Calculated properties

PET-OMat-S (machine-learned potential) gives Al2GaAsN4 (I-42m) an elastic stiffness c11 of 200.9 GPa, an elastic stiffness c12 of 120.4 GPa, an elastic stiffness c13 of 125.2 GPa, an elastic stiffness c33 of 207.1 GPa and an elastic stiffness c44 of -619.0 GPa.
DFT (PBEsol) gives TiSiC2 (P-4m2) (-1% (110) biaxial strain) a compression modulus of 194 GPa.
DFT (r2SCAN) gives SiSn (P-6m2) (-2.4% (0001) biaxial strain) a cell length a of 4.130 Å, a length of lattice vector c of 7.052 Å, a theoretical density of 4.679 g/cm³, an average nearest-neighbour interatomic distance of 2.460 Å, a shortest Si–neighbor distance in the first coordination shell of 2.358 Å and a maximum distance from Si to its first-shell neighbors of 2.561 Å.
DFT (PBEsol) predicts that Sc3BTl (Pm-3m) has an average DOS within approximately ±0.2 eV of the Fermi level of 1.023 states/eV per atom, a shear modulus (VRH average) of 57.54 GPa, a VRH-averaged elastic modulus E of 139.9 GPa, an elastic stiffness c11 of 171.0 GPa, an elastic stiffness c12 of 37.31 GPa and an elastic stiffness c44 of 52.06 GPa.
DFT (PBEsol) predicts that Cu3Au-type Cu3Pt (+2.4% [001] uniaxial strain) has a basal-plane ρλ of 8.318 10⁻¹⁶ Ω m², a (ρλ)_c of 8.903 10⁻¹⁶ Ω m², an E(ε) − E(0) of 2.234 meV per atom and a stress along the uniaxial loading direction (positive for tension) of 2.626 GPa.
DFT (PBEsol) gives NaCl-type RbBr (P = 1.5 GPa) a shear modulus (VRH average) of 7.91 GPa, a VRH-averaged elastic modulus E of 21.12 GPa, an elastic stiffness c11 of 52.53 GPa, an elastic stiffness c12 of 5.72 GPa and an elastic stiffness c44 of 3.02 GPa. Experiment gives RbBr (Fm-3m) at ambient pressure a shear modulus of 6.5 GPa (298 K, Hill average of single-crystal elastic constants, ultrasonic) and a C44 of 3.84 GPa (300 K). Experiment gives RbBr (NaCl structure, Fm-3m) at ambient pressure a Young's modulus of 16.71 GPa (polycrystal, 298 K, Voigt-Reuss-Hill average of single-crystal constants, from single-crystal elastic constants). Experiment gives RbBr (NaCl type, Fm-3m) at ambient pressure a C11 of 31.63 GPa (single crystal, 298 K). Experiment gives RbBr (rock-salt, Fm-3m) at ambient pressure a C12 of 4.9 GPa.
DFT (LDA) gives SrNi2Ge2 (I4/mmm) an average DOS within approximately ±0.2 eV of the Fermi level of 0.630 states/eV per atom.
PET-OMAD-S (machine-learned potential) gives InZr3N4 (Pm-3m) a shear modulus (VRH average) of 115.5 GPa, a VRH-averaged elastic modulus E of 295.0 GPa, a highest Γ-point phonon frequency of the simulation cell of 481.8 1/cm, a formation energy referenced to the Fm-3m phases of ZrN and InN of 123.0 meV per atom, a Hill-averaged Poisson ratio of 0.277 and a longitudinal sound velocity vl (polycrystalline) of 6.998 km/s.
PET-OMAD-S (machine-learned potential) predicts that In3BP4 (P-43m) has a shear modulus (VRH average) of 39.46 GPa, a VRH-averaged elastic modulus E of 101.7 GPa, a highest Γ-point phonon frequency of the simulation cell of 543.3 1/cm, a formation energy referenced to the F-43m phases of InP and BP of 184.4 meV per atom, a Hill-averaged Poisson ratio of 0.289 and an empirically predicted hardness HV of 5.958 GPa.
DFT (PBEsol) gives cubic antiperovskite MgCNi3 (+2% (001) biaxial strain) a theoretical density of 6.394 g/cm³, an average nearest-neighbour interatomic distance of 2.050 Å, a shortest C–neighbor distance in the first coordination shell of 1.863 Å, a maximum distance from C to its first-shell neighbors of 1.924 Å and an εzz (z normal to the (001) plane) of -1.211 %.
DFT (PBEsol) predicts that hexagonal diamond Si (P63/mmc) has a volume per atom of 20.1 Å^3/atom. Measurements on Si (Fd-3m) find a volume of 20.02 Å³/atom (298 K, diffraction).
DFT (PBEsol) predicts that CaAl2Si2-type BaMg2As2 (P-3m1) has an effective mass of electrons of 0.36 m0.